Ga5P2As3 in Cm by r²SCAN -> calculated max. energy gap near EF 1.097 eV, calculated occupied-unoccupied gap 1.097 eV; vs observed: GaAs0.6P0.4 (alloy, F-43m): band gap 1.91 eV (300 K)
TaNbO3 in Cm by LDA -> enthalpy of formation -2.82 eV atom⁻¹
La2YAlO6 in R-3, N-for-O substitution, 8.33% N by PBEsol -> M_tot per cell 0.999 μB, largest atomic spin magnetic moment 0.495 μB
In4Sb4SeSTe10 in P1 by LDA (remark: doubtful: it includes the strain energy of another functional's geometry) -> enthalpy of mixing ΔH_mix from the Cm end members In2Sb2SeTe5 and In2Sb2STe5 0.140 meV/atom
In(10-10) slab in R-3m, 9.3 Å film by PBE -> work function 3.87 eV; vs observed: In (I4/mmm): work function 4.1 eV
ScAl3O6 in R3 by MACE-MPA-0 (machine-learned potential) -> C44 106.0 GPa, maximum zone-centre phonon frequency ω_max of the modelled cell 704.1 cm-1, Hill-averaged Poisson ratio 0.268, polycrystalline longitudinal sound velocity 9.528 km/s, polycrystalline transverse sound velocity 5.368 km/s, elastic-constant Debye temperature TD 841.1 K
hexagonal ZnTe(10-10) slab in P63mc, 3.8 Å film by RPBE+D3 -> electron affinity χ 3.13 eV; vs observed: ZnTe (F-43m): electron affinity 3.5 eV (approximate value)
Heusler Co2FeGe(110) slab, 6.0 Å film by LDA -> electronic DOS in a window of about ±0.2 eV centered on the Fermi energy 0.779 states/eV per atom, spin polarization near the Fermi level -23.87 %, largest atomic spin magnetic moment 2.898 μB
KCl(001) slab, 6.2 Å film by PBE (remark: doubtful: it includes the strain energy of another functional's geometry) -> surface energy γ 0.10 J/m^2; vs observed: surface energy 0.11 J/m² (single crystal, (001) face, 298 K, in air, cleavage)
GaAlSb2(11-20) slab in R3m, 6.5 Å film by LDA -> surface energy γ 0.70 J/m^2
KRbAu2(110) slab in Fm-3m, 8.7 Å film by r2SCAN+rVV10 (remark: doubtful: it includes the strain energy of another functional's geometry) -> surface energy γ 0.30 J/m^2
InGaZnO4(11-20) slab in R3m, 5.0 Å film by PBEsol -> electron affinity χ 4.68 eV
InGa5As2PSb3 in Cm by PBE -> average distance between As and its 4 nearest neighbours 2.572 angstrom, average distance between P and its 4 nearest neighbours 2.501 angstrom
PdAu in P4/nmm, Ga substituting for Pd, 1 in 16 by PBE (remark: doubtful) -> electronic DOS in a window of about ±0.4 eV centered on the Fermi energy 0.634 states/eV per atom
LiGaO2(001) slab in P41212, 4.8 Å film by HSE06@PBE -> valence band maximum below the vacuum level 7.40 eV
Zn5S3Te2 in C2 by SevenNet-0 (machine-learned potential) (remark: without LO-TO splitting) -> highest-frequency Γ mode without LO–TO splitting 246 cm-1
SnGe3Si2N8 in Pm, neutral N vacancy defect (site 2 of 8), 28-atom cell by PBEsol -> average outward breathing displacement of the defect's nearest neighbours -0.104 angstrom, displacement d_max of the most displaced host atom 0.536 angstrom
BiSbSe3 in Pnma by HSE06@PBE -> calculated lowest direct band-gap energy E_dir 1.349 eV
Ni2Zn2SbAs in P4mm, neutral Sb-on-As antisite, 24-atom cell by PBEsol -> electronic DOS in a window of about ±0.4 eV centered on the Fermi energy 0.389 states/eV per atom
RuAl2(110) slab in I4/mmm, 8.9 Å film by LDA -> work function 4.49 eV
ZnGeS3, sheet by PBE+D3(BJ) -> electronic DOS in a window of about ±0.4 eV centered on the Fermi energy 0.273 states/eV per atom
Zr3AlN in Cmcm, neutral Zr vacancy defect (15-fold site), 30-atom cell, from the pure elements by PET-OMat-S (machine-learned potential) -> E_f 3.31 eV
Pb2SSe(10-10) slab in R-3m, 3.7 Å film by PBEsol -> average nearest-neighbor distance 2.695 angstrom, vertical distance between the film's topmost and bottommost nuclei 3.472 angstrom, min. internuclear distance 2.539 angstrom
ZrTiN2(100) slab in Pmmn, 7.7 Å film by PBE -> electronic DOS in a window of about ±0.2 eV centered on the Fermi energy 0.420 states/eV per atom